trigonal ordered ZnS<sub>0.5</sub>Se<sub>0.5</sub> (P3m1) (+3% biaxial strain in the (0001) plane, other dimensions held) was studied in HSE06@PBE, where its calculated electronic band gap equals 2.36 eV.
Within hybrid DFT (HSE06), tetragonal PbTiO<sub>3</sub> (+3% uniaxial strain along [001]) is found to have a calculated electronic band gap of 2.98 eV.
Within GW (G0W0 from PBE), cubic SrTiO<sub>3</sub> (-0.5% uniaxial strain along [001]) is found to have a calculated electronic band gap of 3.30 eV. As measured, unstrained SrTiO3 (Pm-3m) has a band gap of 3.2 eV (bulk).
monoclinic ordered Sc<sub>0.25</sub>Ga<sub>0.5</sub>Al<sub>0.25</sub>N (Pm) was studied in TPSS, where its calculated electronic band gap equals 2.56 eV.
trigonal ordered AlAs<sub>0.75</sub>Sb<sub>0.25</sub> (P3m1) was studied in HSE06@PBE, where its calculated electronic band gap equals 1.25 eV.
ScAsSe2Te (R3m) was studied in B3LYP, where its calculated electronic band gap equals 1.00 eV.
Within HSE06@PBE, monoclinic PbSi<sub>5</sub>C<sub>6</sub> (Cm) is found to have a calculated electronic band gap of 1.47 eV.
Within DFT (LDA), tetragonal ordered Hf<sub>0.5</sub>Zr<sub>0.5</sub>GeO<sub>4</sub> (I-4) is found to have a calculated electronic band gap of 3.71 eV.
Within rev-vdW-DF2, hexagonal ordered W<sub>0.5</sub>Mo<sub>0.5</sub>Se<sub>2</sub> (P-6m2) (+1.5% biaxial strain in the (0001) plane) is found to have a calculated electronic band gap of 0.73 eV. Experimentally, W0.5Mo0.5Se2 (monolayer, P63/mmc) has an optical gap of 1.57 eV (monolayer, 300 K, photoluminescence).
Within DFT-PBEsol, monoclinic MnAu (C2/m) is found to have a calculated electronic band gap of 0.00 eV. Measurements on MnAu (phase not stated) find a band gap of 0 eV (metallic, no gap).
Te-I was studied in DFT-PBE, where its calculated electronic band gap equals 0.17 eV. As measured, it has a band gap of 0.32 eV (300 K, direct).
Ru3HgC (Pm-3m) (-2% uniaxial strain along [110]) was studied in DFT-PBE, where its calculated electronic band gap equals 0.00 eV.